ThMg2Si2 [P4/mmm]; r2SCAN; calculated E_gap: 0.00 eV
YScO3 [R-3]; DD-RSH-CAM with spin-orbit coupling; calculated E_gap: 7.59 eV; vs observed: YScO3 (phase not stated): band gap 5.8 eV (film, co-sputtered on Ge)
BiGaGe7O18 [P-42_1m]; HSE06; calculated E_gap: 0.56 eV
MgIn2GeN4 [I-42m]; r2SCAN; calculated E_gap: 1.24 eV
TaNb6W3 [P21/m]; r2SCAN; calculated E_gap: 0.00 eV
Al2Si8C9O [P2_1]; HSE06; calculated E_gap: 3.23 eV
ZnIn2SnO6 [Ibca]; HSE06; calculated E_gap: 2.64 eV
NaSc6Bi3 [P4mm]; r2SCAN+rVV10; calculated E_gap: 0.00 eV
V3WB2 [Amm2]; r2SCAN; calculated E_gap: 0.00 eV
TaVCr [P4122]; PBEsol; calculated E_gap: 0.00 eV
BeGeN2 [I-42d]; r2SCAN+rVV10; calculated E_gap: 3.73 eV; vs observed: BeGeN2 (Pmc21): band gap 4.9 eV (powder, diffuse reflectance)
Ca2HfGeO6 [P2_1/c]; HSE06; calculated E_gap: 6.28 eV
Zn8TeSe2S5 [P-42m]; DD-r2SCANH with spin-orbit coupling; calculated E_gap: 2.92 eV
MnFeB2 [I41md]; r2SCAN; calculated E_gap: 0.00 eV
Ni4Be2Zn [I4mm]; PBEsol; calculated E_gap: 0.00 eV
Tl2Ga4O9 [P6_3/mcm]; r2SCAN+rVV10; calculated E_gap: 1.07 eV
Ta6C2N [P-31m]; r2SCAN; calculated E_gap: 0.00 eV
Sr2Cd2SbAsF2 [Pmma]; r2SCAN; calculated E_gap: 1.40 eV
Pb3Cd4Te5F4 [P-4m2]; G0W0 with spin-orbit coupling; calculated E_gap: 1.85 eV
DyCo2Si2 [I4/mmm]; r2SCAN (remark: 4f levels left out); calculated E_gap: 0.00 eV
Mg7Zn8In5N5S15 [Pmc2_1]; r2SCAN; calculated E_gap: 0.87 eV
Ho2PtAl3 [P6_3/mmc]; r2SCAN (remark: 4f levels left out); calculated E_gap: 0.00 eV
LiCa2YHf3ZrO12 [P41]; G0W0 with spin-orbit coupling; calculated E_gap: 6.71 eV
CaRh2O4 [Pnma]; HSE06; calculated E_gap: 2.75 eV